Benchmark for KNdW2O8 (C2/m)

Volume: calculated: hybrid DFT (HSE06) 13.99 Å³/atom; DFT (r2SCAN) 13.96 Å³/atom | expt.: 13.91 Å³/atom (diffraction)